DFT results

rhombohedral Al3 As8 In5 [R3m, rhombohedral] by r2SCAN → average volume per atom 26 Å³/atom
monoclinic B3 Ca5 F1 O9 [Cm, monoclinic], at p = 8 GPa by r2SCAN → average volume per atom 12 Å³/atom [experimental value: B3 Ca5 F1 O9 (Cm) at ambient pressure: volume 12.59 Å³/atom (diffraction)]